r²SCAN run on copper manganese oxide Cu₂Mn₃O₈ (C2/m) finished: volume = 10 Å³ per atom [lab value: volume = 10.04 Å³/atom (diffraction)]
HSE06+D3 run on SnPO₃F (P2₁/c) finished: volume = 15 Å³ per atom [lab value: volume = 14.88 Å³/atom (diffraction)]
r²SCAN run on Pd3Cu5 (Im-3m) finished: volume = 13 Å³ per atom
r²SCAN run on Co-Al compound Co₂Al₅ (P6₃/mmc) finished: volume = 13 Å³ per atom [lab value: volume = 13.67 Å³/atom (diffraction)]
r²SCAN run on potassium aluminum telluride KAlTe₂ (I4/mcm) finished: volume = 33 Å³ per atom
r2SCAN+rVV10 run on rock-salt MgSe, NM calculation finished: volume = 20 Å³ per atom
r²SCAN run on Zr2Co2In (P4/mbm) finished: volume = 17 Å³ per atom
r²SCAN run on U3Co2Ge7 (Cmmm) finished: volume = 18 Å³ per atom